Simulation summary

1. tetragonal PbTiO₃, ε_biax = -1.5% in the (110) plane: PW91 computed min. direct gap 2.087 eV
2. PdNiGe2 (Pmn21), +1.5% uniaxial strain along [001]: DFT-PBE density of states N(E) averaged over approximately E_F ± 0.2 eV 0.274 states/eV per atom
3. Zn5Se2Te3 (R3m), -2.4% biaxial strain in the (0001) plane: DFT-PBEsol out-of-plane strain ε_⊥ for the (0001) orientation 1.579 %
4. hexagonal Ti₂AlAs₃ (P6̄m2): PET-OMat-S (machine-learned potential) formation energy -0.57 eV atom⁻¹
5. rhombohedral GaAlO₃ (R3c): AM05 volume per atom 9.1 Å^3/atom
6. orthorhombic Fe₃CoPd₄Ni₄ (Pmm2), ε_biax = +0.8% in the (001) plane: DFT-PBEsol volume per atom 12.3 Å^3/atom
7. SnGeN2 (R-3m): DFT-PBE minimum optical phonon frequency ω_min at the Γ point (imaginary modes negative) -160.3 1/cm
8. Zn2SnO4 (Pbam), -0.5% biaxial strain in the (001) plane: DFT-PBEsol conduction-band effective mass 0.17 m₀; vs lab value: unstrained Zn2SnO4 (Fd-3m): electron mass = 0.23 m_e
9. rhombohedral Ge₃Si (R3m), ε_biax = +1.2% in the (112̄0) plane: HSEsol (remark: doubtful: the step to a band edge, which was taken from another method's bands, may not hold here) computed electronic band gap 0.72 eV
10. Tb3Cr11C4 (Cmmm): DFT-PBE formation energy 0.10 eV atom⁻¹
11. CaSi (F-43m): PBE+D3(BJ) density of states N(E) averaged over approximately E_F ± 0.2 eV 3.215 states/eV per atom, avg. Fermi velocity v_F 1.313 10⁵ m/s, structural energy difference relative to the Cmcm form 1469 meV atom⁻¹
12. rhombohedral Mn₃BiO₈ (R3̄m): DFT-PBEsol max. atomic spin moment m_s 2.746 μB
13. orthorhombic SrTiO₃ (Imma): DFT (LDA) (remark: doubtful: it includes the strain energy of another functional's geometry) formation energy -3.53 eV atom⁻¹; vs lab value: SrTiO3 (Pm-3m): formation enthalpy = -398.9 kcal/mol
14. tetragonal Sr₂GaVO₆ (P4/mmm): PET-OMat-S (machine-learned potential) minimum optical phonon frequency ω_min at the Γ point (imaginary modes negative) -332.6 1/cm
15. orthorhombic Sc₃GaN₄ (Cmmm), at the lattice parameters of Sc₃InN₄: DFT-PBE computed electronic band gap 0.64 eV
16. NaCl-type RbH, ε_biax = +0.75% in the (001) plane: DFT-r2SCAN (remark: doubtful: the differences between the cells may be largely numerical noise or rounding) conduction-band effective mass 0.48 m₀
17. CoFe (Pm-3m): DFT-PBEsol (remark: without LO-TO splitting) maximum zone-center phonon frequency (no LO-TO splitting) 250 1/cm
18. cubic perovskite SrNbO₃: SCAN density of states at the Fermi energy 0.237 states/eV per atom
19. trigonal In₂GaAs₃ (P3m1): PET-OMat-S+D3(BJ) (machine-learned potential) minimum optical phonon frequency ω_min at the Γ point (imaginary modes negative) 36.03 1/cm
20. rhombohedral Co₂Cu₃ (R3̄m), ε_biax = +1% in the (0001) plane: DFT-PBE density of states N(E) averaged over approximately E_F ± 0.2 eV 0.879 states/eV per atom, near-E_F spin polarization -61.83 %, max. atomic spin moment m_s 1.672 μB, total energy per atom referenced to zero strain 2.648 meV atom⁻¹, mean biaxial stress (tension positive) 3.517 GPa
21. hexagonal CaLiAs (P6̄2m): DFT-PBE bulk elastic modulus 45 GPa
22. tetragonal HfTaC₂ (P4/mmm): DFT-PBEsol bulk elastic modulus 301 GPa
23. HgMnTe2 (R3m): PET-OMat-S (machine-learned potential) (remark: not the ground state) volume per atom 34.2 Å^3/atom
24. rhombohedral ZnTlGaO₄ (R3m), P = 4.5 GPa: DFT-PBEsol volumetric strain -2.649 %
25. trigonal Na₂CoNiO₄ (P3̄m1), ε_biax = -0.8% in the (0001) plane: DFT-PBEsol out-of-plane strain ε_⊥ for the (0001) orientation 0.528 %
26. Sc3TaO7 (C2221): DFT-PBE (remark: doubtful: it includes the strain energy of another functional's geometry) formation energy -3.26 eV atom⁻¹
27. wurtzite GeC (P6₃mc): rSCAN (remark: doubtful: it includes the strain energy of another functional's geometry) structural energy difference relative to the Pm form -456.4 meV atom⁻¹
28. hexagonal Zr₃NbN₄ (P6̄m2): RPBE density of states N(E) averaged over approximately E_F ± 0.2 eV 0.383 states/eV per atom
29. rhombohedral ZnSnO₃ (R32), geometry optimized from trigonal R32: SevenNet-l3i5 (machine-learned potential) polycrystalline shear modulus in the Voigt-Reuss-Hill approximation 48.60 GPa, aggregate Young's modulus Y (VRH) 131.7 GPa, elastic stiffness c11 241.8 GPa, elastic stiffness c12 136.6 GPa, elastic stiffness c13 95.24 GPa, elastic stiffness c33 227.7 GPa
30. MgCdSn2P4 (I-4), +3% biaxial strain in the (001) plane: DFT-PBEsol computed electronic band gap 0.64 eV
31. tetragonal AuCu₂AsS₄ (P4̄2m): PW91 volume per atom 20.5 Å^3/atom
32. B2 CoAl (Pm3̄m): DFT-PBE Poisson's ratio (Voigt–Reuss–Hill average) 0.246, v_L (polycrystal) 7.266 km/s, isotropic aggregate V_S 4.218 km/s, θ_D^el 615.6 K; vs lab value: Debye temperature = 630 K (calorimetric, adiabatic low-temperature calorimetry)